Calculated properties

| Crystal | Space group | measured | Method | Result |
|---|---|---|---|---|
| Ni3(BO3)2 kotoite | - | - | r²SCANh | calculated minimum direct energy gap 4.34 eV |
| YAB (YAl3(BO3)4) | R32 | C33 270.9 GPa (295 K, ultrasonic pulse-echo), C44 74.9 GPa (295 K, ultrasonic pulse-echo) | GGA-PBE | c33 249 GPa; c44 66.5 GPa; c66 95.2 GPa |